Calculated properties

crystal, symmetry, case, functional, remark, result, experiment
rock-salt LaP, Fm-3m, -, PBE, doubtful, density of states within about 0.2 eV of the Fermi energy 0.080 states/eV per atom, -
FeMn2Pt, Pmmm, -, PBEsol, not the ground state; doubtful, density of states within about 0.2 eV of the Fermi energy 1.041 states/eV per atom; average v_F 2.976 10⁵ m/s; degree of spin polarisation around E_F 39.37 %; largest local spin magnetic moment μ_spin 1.385 μ_B, -
PtHgSeTe, P4/mmm, lattice parameters set to PtPbSeTe values, SCAN, -, density of states within about 0.2 eV of the Fermi energy 0.546 states/eV per atom; average v_F 8.505 10⁵ m/s, -
Ag3Cu3Bi2, Pmm2, "under biaxial strain of +3% in the (001) plane, other dimensions fixed", vdW-DF-cx, -, density of states within about 0.2 eV of the Fermi energy 0.397 states/eV per atom; ΔE vs. the undeformed cell 19.38 meV per atom; average in-plane stress (σ_xx + σ_yy)/2 (tensile > 0) 5.330 GPa, -
HfNbGe4, F222, (001) in-plane biaxial strain of +3%, SCAN, -, density of states within about 0.2 eV of the Fermi energy 0.319 states/eV per atom, -
δ2-molybdenum mononitride, -, uniaxially strained by +2% along [1-100], r2SCAN, "doubtful: the k-mesh, or the interpolation on it, may be too coarse", density of states within about 0.2 eV of the Fermi energy 0.459 states/eV per atom; average v_F 7.027 10⁵ m/s, -
PdNiSi2, Pmn2_1, -, r2SCAN, -, density of states within about 0.2 eV of the Fermi energy 0.249 states/eV per atom, -
HfNiGe2, Pmc2_1, (001) in-plane biaxial strain of +0.5%, RPBE, -, density of states within about 0.2 eV of the Fermi energy 0.557 states/eV per atom, -
TaNbV2N4, Pmm2, (001) in-plane biaxial strain of +2%, r2SCAN, -, density of states within about 0.2 eV of the Fermi energy 0.079 states/eV per atom, -
ZrTiNb2N4, R3m, -, MS2, -, density of states within about 0.2 eV of the Fermi energy 0.395 states/eV per atom, -
PdCuIn, P3m1, lattice parameters set to AgCuIn values, PBEsol, -, density of states within about 0.2 eV of the Fermi energy 0.372 states/eV per atom; average v_F 8.314 10⁵ m/s, -
Ru5Ni, P-6m2, -, optB88-vdW, -, density of states within about 0.2 eV of the Fermi energy 0.956 states/eV per atom, -
HfZr2V2N5, R-3m, -, vdW-DF-cx, -, density of states within about 0.2 eV of the Fermi energy 0.511 states/eV per atom, -
YVCoAg, Amm2, -, PBEsol, -, density of states within about 0.2 eV of the Fermi energy 0.680 states/eV per atom; average v_F 1.962 10⁵ m/s, -
VAlB4, Pmmm, -, LAK, -, density of states within about 0.2 eV of the Fermi energy 0.293 states/eV per atom, -
B2 ruthenium aluminide, Pm-3m, uniaxially strained by +1.2% along [001], LDA+SOC, -, density of states within about 0.2 eV of the Fermi energy 0.798 states/eV per atom; average v_F 5.422 10⁵ m/s, -
Sc2MnS4Cl2, I4/mmm, -, r2SCAN+rVV10, -, density of states within about 0.2 eV of the Fermi energy 0.572 states/eV per atom; largest local spin magnetic moment μ_spin 3.653 μ_B, -
WSeTe, P3m1, -, r2SCAN+rVV10, doubtful, density of states within about 0.2 eV of the Fermi energy 0.261 states/eV per atom, -
antimony, P6_3/mmc, -, rSCAN, -, density of states within about 0.2 eV of the Fermi energy 0.658 states/eV per atom; average v_F 11.29 10⁵ m/s; energy relative to the R-3m phase 419.2 meV per atom, -
NbC2, P6/mmm, -, PBE, -, density of states within about 0.2 eV of the Fermi energy 0.458 states/eV per atom; average v_F 8.047 10⁵ m/s, -
WMnB8, P2/m, lattice parameters set to CrMnB8 values, PBE, -, density of states within about 0.2 eV of the Fermi energy 0.153 states/eV per atom; degree of spin polarisation around E_F 17.18 %; largest local spin magnetic moment μ_spin 0.628 μ_B, -
AuAg2Sn, Ama2, -, TPSS, -, density of states within about 0.2 eV of the Fermi energy 0.267 states/eV per atom, -
NbNiSi, F-43m, -, LDA, -, density of states within about 0.2 eV of the Fermi energy 0.898 states/eV per atom; average v_F 3.231 10⁵ m/s, -
Gd3CSb, Pm-3m, sheared by +4.5% between the [110] and [001] axes, PBE, doubtful, density of states within about 0.2 eV of the Fermi energy 0.885 states/eV per atom; degree of spin polarisation around E_F -29.56 %, -
Ru3Ni2, P-3m1, -, LDA, -, density of states within about 0.2 eV of the Fermi energy 1.310 states/eV per atom, -
GaAlBi2, P3m1, uniaxially strained by -0.8% along [0001], rSCAN, "doubtful: the k-mesh, or the interpolation on it, may be too coarse", density of states within about 0.2 eV of the Fermi energy 0.021 states/eV per atom, -
lanthanum ferrite, R-3c, in the ferromagnetic phase, WC, -, density of states within about 0.2 eV of the Fermi energy 0.567 states/eV per atom; degree of spin polarisation around E_F -61.27 %; largest local spin magnetic moment μ_spin 2.486 μ_B, "LaFeO3 (orthorhombic perovskite, Pnma): ordered moment 4.6 μB (for Fe)"
BiTiO3, R3m, -, PBEsol, -, density of states within about 0.2 eV of the Fermi energy 0.652 states/eV per atom, -
Zn2SeTe, -, sheet, r2SCAN+rVV10, -, density of states within about 0.2 eV of the Fermi energy 0.247 states/eV per atom, -
rutile VO2, P42/mnm, +0.5% biaxial strain in the (001) plane, r2SCAN, doubtful, density of states within about 0.2 eV of the Fermi energy 0.840 states/eV per atom; ΔE vs. the undeformed cell 0.512 meV per atom; average in-plane stress (σ_xx + σ_yy)/2 (tensile > 0) 2.239 GPa, -
CoAl3, P4/mmm, -, revTPSS, -, density of states within about 0.2 eV of the Fermi energy 0.436 states/eV per atom; average v_F 5.880 10⁵ m/s, -
PdNi3In2, P-6m2, (0001) in-plane biaxial strain of -0.5%, PBEsol, -, density of states within about 0.2 eV of the Fermi energy 0.854 states/eV per atom; ΔE vs. the undeformed cell 0.757 meV per atom; average in-plane stress (σ_xx + σ_yy)/2 (tensile > 0) -1.433 GPa, -